DFT results

| crystal | symmetry | case | functional | remark | result | expt. |
|---|---|---|---|---|---|---|
| ordered Sc4Au3In0.5Ga0.5 | C2/m, No. 12 | - | DFT (PBEsol) | - | atomic volume 19.2 Å³/atom | - |
| C2ClNO | P-1, No. 2 | at p = 1 GPa | GLLB-SC | doubtful | hole conductivity effective mass (directional harmonic mean) 5.458 m₀ | - |
| CsGeBr3 | P4/mmm, No. 123 | - | DFT (r2SCAN) | - | median optical excitation energy 3.516 eV | - |
| Pt3Fe3Nb2 | Pmmm, No. 47 | - | MACE-MPA-0 (machine-learned potential) | - | GH 100.6 GPa; VRH Young's modulus 261.7 GPa; Poisson's ratio from the Hill-averaged bulk and shear moduli 0.300; longitudinal wave velocity of the polycrystalline aggregate 5.098 km/s; transverse elastic wave velocity in the polycrystal 2.724 km/s; Debye temperature (elastic) 372.7 K | - |
| C18H16S2 | P2_1/c, No. 14 | at p = 1.5 GPa | r²SCAN+D3(BJ) | - | atomic volume 8.9 Å³/atom | C18H16S2 (P21/c) at ambient pressure: volume 10.58 Å³/atom (300 K, diffraction) |
| FeRhAl2 | P4/mmm | - | DFT (r2SCAN) | - | atomic volume 12.3 Å³/atom | - |
| RbFeCl3 | Pm-3m | - | DFT (r2SCAN) | doubtful: the average over energy may be far from the value at the Fermi level itself, and can even change the other way | near-Fermi-level density of states (DOS, window half-width ≈ 0.4 eV) 0.832 states/eV per atom | - |
| Al2Ga4AsSb5 | C2, No. 5 | - | hybrid DFT (HSE06) | - | effective mass of electrons 0.07 m₀ | - |
| Sn4CdSe5 | I4/m, No. 87 | -0.75% (001) biaxial strain | PET-OMAD-S (machine-learned potential) | - | strain energy 1.297 meV per atom; average in-plane stress (σxx + σyy)/2 (tensile > 0) -1.096 GPa | - |
| Zn3Mg2Se2O3 | P1, No. 1 | - | MACE-MPA-0 (machine-learned potential) | - | atomic volume 16.3 Å³/atom | - |
| Ca2P2O7 | C2/m, No. 12 | - | DFT (r2SCAN) | - | hole conductivity effective mass (directional harmonic mean) 2.537 m₀; frequency of the highest optical mode at Γ in the computed cell 1177 1/cm | - |
| PtSi4 | Ccce | at 5 GPa | DFT (r2SCAN) | - | a 5.472 Å; unit-cell parameter b 9.837 Å; unit-cell parameter c 5.501 Å; volumetric mass density 6.896 g/cm^3; mean nearest-neighbour (NN) spacing 2.414 Å; smallest first-neighbour distance of platinum 2.465 Å | - |